Calculated properties

compound & space group & method & remark & formation energy [eV per atom] & experiment \\
\hline
Fe$_2$MnGa & Fm$\bar{3}$m, No. 225 & DFT-HSE06 & - & 0.0 & - \\
ZrCl$_4$ & P2/c, No. 13 & BEEF-vdW, with its ensemble's spread & - & -2.0 & formation enthalpy -980.5 kJ/mol (single crystal, 298 K) \\
NiO & Fm$\bar{3}$m, No. 225 & r²SCAN+D3 & D3 may have made this false & -1.2 & formation enthalpy -240 kJ/mol (cubic, 298 K) \\
Tl$_2$CdSnSe$_4$ & I$\bar{4}$2m, No. 121 & vdW-DF-cx & - & -0.4 & - \\
Co$_2$B & I4/mcm, No. 140 & rev-vdW-DF2 & - & -0.2 & - \\
RbSc(SeO3)2 & P63mc & vdW-DF3-opt2 & - & -1.9 & - \\
CoGa3 & P42/mnm & r²SCAN+rVV10 & - & -0.2 & formation enthalpy -117.6 kJ/mol (powder, 298 K, direct synthesis calorimetry) \\
Mg$_2$Pb & Fm$\bar{3}$m, No. 225 & OFR2 & - & -0.1 & formation enthalpy -52.72 kJ/mol (antifluorite, 300 K) \\
RuO2 & Pa-3 & DFT-r2SCAN & - & -1.1 & RuO2 (tetragonal, P42/mnm): formation enthalpy -305 kJ/mol (298 K) \\
skutterudite EuOs$_4$Sb$_{12}$ & - & r²SCANh & - & -0.2 & - \\
KTP-type RbTiO(PO$_4$) & - & HSEsol & - & -2.8 & - \\
HgSb4S8 & C2/c & HSE06+D3 & - & -0.3 & - \\